Calculated properties

We ran PBEsol on Ag₂CuSn (space group Pmn2₁) and found that its mean atomic volume is 16.8 Å³ per atom.
We ran PET-OMat-S (machine-learned potential) on PbGe₂C₃ (space group P3m1) and found that its polycrystalline shear modulus in the Voigt-Reuss-Hill approximation is 94.82 GPa, its modulus of elasticity (Hill average) is 229.1 GPa, its second-order elastic constant C11 is 266.7 GPa, its second-order elastic constant C12 is 61.19 GPa, its second-order elastic constant C13 is 53.92 GPa and its second-order elastic constant C33 is 308.2 GPa.
When CaTaSbO6 (space group F-43m) is calculated with PBEsol, the computed bandgap is 3.15 eV.
We ran rev-vdW-DF2 on lead(II) zirconate (space group P4mm) and found that its softest optical mode frequency at q = 0 (negative if unstable) is -54.08 cm-1.
We ran PBE on tin(IV) oxide (space group C2/m) and found that its mean atomic volume is 14.6 Å³ per atom. Measurements on SnO2 (P42/mnm) find a volume of 11.92 Å³/atom (diffraction).
When alpha-BaSnP₂O₈ (-3% uniaxial strain along [010]) is calculated with vdW-DF-C09, the electron band mass is 0.69 m₀.
We ran PET-OMAD-S (machine-learned potential) on tetragonal copper cadmium germanium selenide (-3.6% biaxial strain in the (001) plane) and found that its mean atomic volume is 22.0 Å³ per atom.
We ran MACE-MPA-0 (machine-learned potential) on ordered In₀.₅Ga₀.₂₅Al₀.₂₅Sb (space group Pmm2) (+2% uniaxial strain along [010]) and found that its mean atomic volume is 33.1 Å³ per atom.
When FePtGe₂ (space group P2₁) (-2.4% biaxial strain in the (001) plane) is calculated with WC, the computed bandgap is 0.00 eV.
We ran PBEsol on MgMn₆Sn₆ (space group P6/mmm) (+2% biaxial strain in the (0001) plane) and found that its out-of-plane strain ε⊥ for the (0001) orientation is -0.974 %.
We ran GW (G0W0@PBE) on GaAl2PAs2 (space group P3m1) (-3.6% biaxial strain in the (0001) plane) and found that its computed minimum direct band gap is 2.510 eV.
We ran PBEsol on CuAu-ordered In₀.₅Ga₀.₅Sb (space group P-4m2) and found that its cell parameter a is 4.461 Å, its lattice parameter c is 6.339 Å, its crystal density is 5.634 g/cm³ and its ⟨dNN⟩ is 2.706 Å.